When Tb2W2Si2C (No. 12) is calculated with DFT (r2SCAN), the volume is 17.6 Å³/atom.
When LiAlSiO4 (No. 24) is calculated with DFT (r2SCAN), the volume is 10.1 Å³/atom. In the lab, LiAlSiO4 (Pna21) shows a volume of 11.54 Å³/atom (diffraction).
We ran band alignment in G0W0 (on r2SCAN's bands) on the (111) surface plane of Ag2ZnTiO4 (silver zinc titanium oxide) (No. 12) and found that its ionisation energy by G0W0 is 6.25 eV and its electron affinity by G0W0 at the most stable face is 3.85 eV.
We ran DFT (r2SCAN) on Si4O7Br2 (C2) and found that its density is 2.38 g/cm³, its energy above competing phases is 15 meV/atom and its cohesive energy is 5.77 eV/atom.
We ran PET-MAD, on a structure that it relaxed and DFT didn't on the (30-1) surface plane of Mg2Zr3As5 (magnesium zirconium arsenide) (No. 12) and found that its adsorption energy of H by a learned potential, which relaxed the structure is 0.43 eV, its adsorption energy of CO by a learned potential, which relaxed the structure is -0.90 eV and its adsorption energy of H less that of CO by a learned potential, which relaxed the structure is 1.33 eV.
When Rb2PdF4 (rubidium palladium fluoride) (No. 12) is calculated with r2SCAN+rVV10, the density is 4.44 g/cm³, the energy above competing phases is -3 meV/atom and the cohesive energy is 3.77 eV/atom.
When Ta4Hg2C3 (tantalum mercury carbide) (No. 164) is calculated with DFT (r2SCAN), the density is 15.09 g/cm³, the cohesive energy is 6.64 eV/atom and the states at Fermi level is 0.308 per eV per atom.
We ran r2SCAN+rVV10 on potassium lead tribromide (No. 148) and found that its net magnetic moment is 0.00 μB/atom.
When Ir3ZnB2 (P6/mmm) is calculated with DFT (r2SCAN), the formation energy is -0.11 eV/atom.
We ran VASP (LDA) on GaP with one In atom knocked off its site and found that its displacement threshold is 12.9 eV, its least electron energy that displaces is 463 keV, its energy of the Frenkel pair is 5.88 eV and its pair's relaxation volume is -3.68 Å³.
When the (0001) surface of LiIr (P-6m2) is calculated with DFT (PBE), the work function is 2.08 eV.
We ran r2SCAN+rVV10 on CsCaBi intermetallic (No. 129) and found that its volume is 44.4 Å³/atom.
We ran our DFT code (PBEsol) on Si: silicon with 2 B added and 3 Si removed, in charge state −1, structure cb8daf and found that its energy from the start is -0.19 eV.
When ZrAl6 intermetallic (No. 65) is calculated with DFT (PBEsol), the formation energy is -0.27 eV/atom.
We ran r2SCAN+U on MgVO3 (magnesium vanadium oxide) (No. 63) and found that its volume is 13.9 Å³/atom. In experiments on MgVO3 (Cmmm), the volume is 13.88 Å³/atom (diffraction).
When 1.55 µm of InP, doped to 1e15 cm⁻³ is calculated with diode avalanche simulation with ionisation coefficients from HSE06-matched PBE bands and PBE phonons, the breakdown voltage is 67.2 V.
When LiVO2(OH)2 (No. 43) (NSP calculation) is calculated with DFT (r2SCAN), the volume is 9.3 Å³/atom.
We ran DFT (PBEsol) on 20 µm of 2H-C, doped to 2e15 cm⁻³ and found that its energy above the binaries is 22.8 meV per atom.
We ran DFT (r2SCAN) on ScFeP (scandium iron phosphide) (No. 62) and found that its net magnetic moment is 0.67 μB/atom.
When D022 MoNi3 (No. 139) is calculated with DFT (r2SCAN), the net magnetic moment is 0.00 μB/atom.
When Ba3Sc4O9 (barium scandium oxide) (No. 166) is calculated with DFT (r2SCAN), the formation energy is -3.53 eV/atom.
When NiSe2 (P-3m1) is calculated with r2SCAN+rVV10, the net magnetic moment is 0.00 μB/atom.
We ran DFT (r2SCAN) on cubic PSN and found that its density is 8.01 g/cm³, its energy above competing phases is 40 meV/atom and its cohesive energy is 5.79 eV/atom.
When InTiAsO6 (P312) is calculated with DFT (r2SCAN), the volume is 10.8 Å³/atom.